First-principles data

* TaRe3S4Te4 (No. 160), arsenic on the sulfur site (next to 3 Re), site fraction 1/16: r²SCAN electronic density of states near the Fermi level (within about 0.4 eV) 0.423 states/eV per atom
* Sc6Se5 (C2/m), (110) surface, 10.8 Å film: r²SCAN+rVV10 work function Φ 3.05 eV
* Ga2Al3Sb5 (No. 8): HSE a 14.44 Å, lattice parameter b 4.359 Å, cell parameter along the c axis 10.67 Å, density 4.714 g/cm³, mean distance to the closest neighbouring atom 2.663 Å, conventional unit cell angle β 119.5 °
* TaCu5(110) surface (No. 123), film 5.7 angstroms in thickness: LDA computed energy band gap 0.00 eV
* Pt3SeS5 (No. 8): r²SCAN+D3(BJ) (remark: doubtful) effective mass of electrons 0.28 m_e
* TiMoCN (P-3m1), neutral Ti vacancy (next to 6 N), 32-atom cell: r²SCAN electronic density of states near the Fermi level (within about 0.4 eV) 0.403 states/eV per atom
* GST124 (No. 160), magnesium on the germanium site, site fraction 1/4: HSE computed widest band gap in the vicinity of the Fermi level 0.386 eV, computed energy gap between occupied and unoccupied states 0.386 eV
* Ca4IrZn (C2/c): GGA-PBEsol shortest interatomic distance 2.898 Å
* HfZrS2Te2, neutral hafnium on the tellurium site (next to 1 Hf and 2 Zr) in a sheet, simulation box of 36 atoms: HISS (remark: doubtful) computed widest band gap in the vicinity of the Fermi level 0.461 eV
* AgCu2(101) surface (No. 139), film 10.6 angstroms in thickness: BEEF-vdW work function Φ 4.59 eV
* SnGeS2Se2 (No. 11), 2D form, number of layers: 1: rev-vdW-DF2 (remark: doubtful) ionization energy 6.25 eV
* CoNi4Si10(100) surface (No. 87), film 8.5 angstroms in thickness: vdW-DF-C09 work function Φ 4.69 eV
* ZrSnS4 (No. 1), gallium on the tin site (site 1 of 2), site fraction 1/4: HSE06+D3(BJ) computed widest band gap in the vicinity of the Fermi level 0.363 eV, computed energy gap between occupied and unoccupied states 0.000 eV
* Pt2SSe2Te (No. 4), 2D form, number of layers: 2: r²SCAN+rVV10 mean distance to the closest neighbouring atom 2.379 Å, vertical distance between the top and bottom atoms 6.233 Å, mean layer spacing 4.356 Å
* MgZr2Ir3 (No. 123), platinum on the iridium site (next to 6 Ir, 4 Mg and 4 Zr), site fraction 1/12: LDA (remark: doubtful: it includes the strain energy of another functional's geometry) substitution energy E_sub -0.30 eV
* Cu2GaAlO4 (No. 164), silicon on the gallium site, site fraction 1/4: LDA computed widest band gap in the vicinity of the Fermi level 1.127 eV, computed energy gap between occupied and unoccupied states 0.000 eV; vs observed: undoped CuAl0.5Ga0.5O2 (alloy, R-3m): band gap 2.84 eV (optical absorption)